DFT results

Calculations on AlInGa4P4As2 [Cm] with PBEsol yield a mean interatomic distance between indium and its 4 nearest neighbouring atoms of 2.550 Å and a mean interatomic distance between aluminum and its 4 nearest neighbouring atoms of 2.413 Å.
Calculations on the face-centered cubic Co (110) surface (6.2 Å film) with LDA (remark: doubtful: it includes the strain energy of another functional's geometry) yield a surface formation energy of 3.07 J/m². Experimentally, Co (Fm-3m) has a mean surface energy of 2.282 J/m² (high temperature, near melting point).
Calculations on a sheet of 3R-MoS2 [R3m] (3 layers) with HSE06 (remark: doubtful) yield an ionization potential of 5.81 eV. When MoS2 (2H monolayer, P63/mmc) is measured, the ionisation energy is 6.02 eV (monolayer, UPS).
With LDA, we obtain for a neutral sulfur vacancy (next to 3 Cd and 3 Pb) in trigonal Pb2CdS2Se [P3m1] (24-atom cell, from the pure elements) a defect formation energy of 2.49 eV.